{"compound": "YAgAl", "space_group": "Pnma", "method": "PET-OMat-S (machine-learned potential)", "formation energy [eV atom⁻¹]": -0.44}
{"compound": "MgScIr4", "space_group": "F-43m", "method": "DFT (PBEsol)", "formation energy [eV atom⁻¹]": -0.45}
{"compound": "BaCrS2", "space_group": "P4/nmm", "method": "r2SCAN meta-GGA", "atomic volume [Å³ per atom]": 24.4}
{"compound": "Sr2LiAuP2", "space_group": "#25", "method": "HISS+SOC", "theoretical energy band gap [eV]": 0.24}
{"compound": "ludlamite H8Fe3P2O12", "method": "TPSSh", "theoretical energy band gap [eV]": 2.56}
{"compound": "Cs2InCl5", "space_group": "P4/mmm", "method": "DD-RSH-CAM", "theoretical energy band gap [eV]": 6.62}
{"compound": "MnPd3PtNi3", "space_group": "#115", "method": "DFT (PBEsol)", "remark": "doubtful", "D(E) averaged from about 0.2 eV below to about 0.2 eV above EF [states/eV per atom]": 1.268, "electron spin polarization in an energy window around EF [%]": -30.44, "largest single-site spin moment (m_max) [Bohr magnetons]": 3.327}
{"compound": "stannite copper zinc tin sulfide", "method": "DFT (PBEsol)", "theoretical density [g/cm^3]": 4.693, "average nearest-neighbor distance [angstrom]": 2.301, "a [angstrom]": 5.375, "lattice parameter c [angstrom]": 10.77, "⟨dNN⟩ (Zn site, 4-fold coordination) [angstrom]": 2.335, "experimental value": "density = 4.54 g/cm³ (kesterite, powder, measured density, not X-ray, direct density measurement), a = 5.427, c = 10.848 Å (kesterite, powder, X-ray diffraction)"}
{"compound": "ZrVNbSb", "space_group": "#139", "method": "SevenNet-l3i5 (machine-learned potential)", "atomic volume [Å³ per atom]": 19.2}
{"compound": "NiVF6", "space_group": "R-3", "method": "CHGNet 0.3.0 (machine-learned potential)", "remark": "not the ground state", "bulk modulus B0 [GPa]": 21}
{"compound": "YAu2GaAl", "space_group": "P4/nmm", "system": "-1.6% biaxial strain in the (001) plane", "method": "DFT (PBEsol)", "atomic volume [Å³ per atom]": 19.2}
{"compound": "Mn2Sn", "space_group": "P-62m", "method": "r2SCAN meta-GGA", "D(E) averaged from about 0.2 eV below to about 0.2 eV above EF [states/eV per atom]": 0.554, "electron spin polarization in an energy window around EF [%]": -50.25, "largest single-site spin moment (m_max) [Bohr magnetons]": 3.447}
{"compound": "Sc6In2N", "space_group": "#225", "method": "PET-OMat-S (machine-learned potential)", "atomic volume [Å³ per atom]": 20.5}
{"compound": "Ga5As2Sb3", "space_group": "#119", "system": "+1.6% uniaxial deformation along [110]", "method": "evGW0@r²SCAN", "theoretical energy band gap [eV]": 0.87}
{"compound": "MnPt6Ni5", "space_group": "#71", "method": "PET-OMat-S (machine-learned potential)", "G_VRH [GPa]": 84.96, "VRH Young's modulus [GPa]": 217.1, "VRH Poisson's ratio": 0.277, "polycrystalline longitudinal elastic wave velocity vl [km s⁻¹]": 4.196, "S-wave velocity of the polycrystalline material [km s⁻¹]": 2.329, "Debye temperature ΘD from the average sound velocity [K]": 325.0}
{"compound": "Ge3S2Te4", "space_group": "#156", "system": "-1% (0001) biaxial strain", "method": "rev-vdW-DF2", "atomic volume [Å³ per atom]": 24.7}
{"compound": "SrCuGe", "space_group": "P63/mmc", "method": "DFT (PBEsol)", "D(E) averaged from about 0.2 eV below to about 0.2 eV above EF [states/eV per atom]": 0.803, "G_VRH [GPa]": 28.21, "VRH Young's modulus [GPa]": 73.02, "C11 [GPa]": 110.0, "C12 [GPa]": 63.34, "C13 [GPa]": 30.06}
{"compound": "Ta2Ni", "space_group": "#139", "system": "using the Ta2Pt cell parameters", "method": "MS0", "D(E) averaged from about 0.2 eV below to about 0.2 eV above EF [states/eV per atom]": 1.009, "Fermi-surface average of vF [10⁵ m/s]": 3.751}
{"compound": "WMo5N3", "space_group": "#156", "method": "OFR2", "D(E) averaged from about 0.2 eV below to about 0.2 eV above EF [states/eV per atom]": 0.548}
{"compound": "lead hafnium oxide", "space_group": "#87", "method": "DFT (PBEsol)", "theoretical energy band gap [eV]": 2.25, "experimental value": "PbHfO3 (perovskite, Pbam): band gap = 3.4 eV (optical measurement)"}
{"compound": "Cs2LiVI6", "space_group": "#164", "system": "+3% uniaxial deformation along [0001]", "method": "vdW-DF2", "atomic volume [Å³ per atom]": 42.8}
{"compound": "Zr3Pt2Si4", "space_group": "C2/m", "system": "+0.75% biaxial strain in the (010) plane", "method": "revTPSS", "D(E) averaged from about 0.2 eV below to about 0.2 eV above EF [states/eV per atom]": 0.297, "energy relative to the unstrained structure [meV atom⁻¹]": 1.429, "mean in-plane normal stress in the tension-positive convention [GPa]": 1.778}
{"compound": "Hf2MoCo6Al3", "space_group": "#123", "method": "BEEF-vdW", "net spin moment [Bohr magnetons per atom]": 0.38}
{"compound": "Sr2ZrPbO6", "space_group": "#53", "method": "TPSS", "directionally averaged hole effective mass (harmonic mean) [m₀]": 0.776}